{"compound": "GeSnO4", "space_group": "Cmmm", "method": "PBEsol", "lattice constant a [Å]": 6.449, "lattice constant b [Å]": 6.561, "lattice constant c [Å]": 3.061}
{"compound": "15R-silicon carbide", "space_group": "R3m, rhombohedral", "system": "point defect N_C (site 3 of 5), 1 of 20 replaced", "method": "PBEsol", "lattice constant a [Å]": 3.078, "lattice constant c [Å]": 37.66, "mean distance from the doped site to its 4 nearest neighbours [Å]": 1.914, "change in volume per atom [%]": -0.513}
{"compound": "AgO", "space_group": "P42/mmc", "method": "PBE", "lattice constant a [Å]": 3.297, "lattice constant c [Å]": 5.548}
{"compound": "L10 PtCo", "method": "PBE", "lattice constant a [Å]": 2.693, "lattice constant c [Å]": 3.730, "density [g/cm³]": 15.59, "mean distance to the nearest neighbour [Å]": 2.666, "shortest distance between two atoms [Å]": 2.666, "experiment": "a = 2.691, c = 3.684 Å (diffraction); PtCo (phase not stated): density 15.7 g/cm³ (X-ray density)"}
{"compound": "GaIn2AlO6", "space_group": "P-6m2, hexagonal", "system": "point defect Sn_In, 1 of 6 replaced", "method": "PBE", "lattice constant a [Å]": 3.329, "lattice constant c [Å]": 12.25, "mean distance from the doped site to its 6 nearest neighbours [Å]": 2.137, "change in volume per atom [%]": 1.265}
{"compound": "B31 nickel monosilicide", "method": "PBEsol", "lattice constant a [Å]": 5.080, "lattice constant b [Å]": 3.375, "lattice constant c [Å]": 5.506, "density [g/cm³]": 6.106, "mean distance to the nearest neighbour [Å]": 2.263, "shortest distance between two atoms [Å]": 2.263, "experiment": "a = 5.186, b = 3.331, c = 5.625 Å (powder X-ray diffraction, on the paper's own axes), density 5.86 g/cm³ (B31 (MnP type))"}
{"compound": "CuSrO2", "space_group": "Cmcm, orthorhombic", "method": "PBEsol", "lattice constant a [Å]": 3.576, "lattice constant b [Å]": 16.03, "lattice constant c [Å]": 3.913, "experiment": "a = 3.58, b = 16.33, c = 3.92 Å (on the paper's own axes)"}
{"compound": "Sn4Si3GeO16", "space_group": "Imm2", "method": "PBE", "lattice constant a [Å]": 6.480, "lattice constant b [Å]": 6.506, "lattice constant c [Å]": 11.96}
{"compound": "Al2BiScO6", "space_group": "R3, rhombohedral", "method": "r2SCAN", "lattice constant a [Å]": 5.229, "lattice constant c [Å]": 13.19}
{"compound": "NiFe4", "space_group": "I4/m, tetragonal", "method": "PBEsol", "lattice constant a [Å]": 6.256, "lattice constant c [Å]": 2.835, "density [g/cm³]": 8.444, "mean distance to the nearest neighbour [Å]": 2.427, "shortest distance between two atoms [Å]": 2.422}
{"compound": "AlScYN3", "space_group": "P3m1, trigonal", "system": "point defect Se_N (next to 3 Sc and 3 Y), doped with 16.7% selenium", "method": "PBE", "lattice constant a [Å]": 3.268, "lattice constant c [Å]": 8.299, "mean distance from the doped site to its 6 nearest neighbours [Å]": 2.768, "change in volume per atom [%]": 10.72}
{"compound": "TaNb3Se8", "space_group": "P3m1", "method": "PBE+D3(BJ)", "lattice constant a [Å]": 3.425, "lattice constant c [Å]": 24.57}